compound	space group	functional	remark	ΔEf [eV per atom]	lab value
epsilon-GaSe	-	r²SCAN+D3(BJ)	doubtful: it includes the strain energy of another functional's geometry	-0.68	formation enthalpy -159 kJ/mol, or -0.824 eV/atom (298 K)
HfZrNbN3	Imm2	PET-OMAD-S (machine-learned potential)	-	-1.71	-
Mg2ZnO3	Immm	MACE-MPA-0 (machine-learned potential)	-	-2.37	-
MgGeN2	P3m1	r2SCAN	-	-0.50	-
Pb2Ge2TeSe3	Cm	PET-MAD-S 1.6 (machine-learned potential)	-	-0.37	-
Hf2CN	Pmmn	LDA	doubtful: it includes the strain energy of another functional's geometry	-1.81	-
In5AlP6	Pm	PET-OMat-S (machine-learned potential)	-	-0.29	-
PdSeS	P213	PBE	-	-0.21	-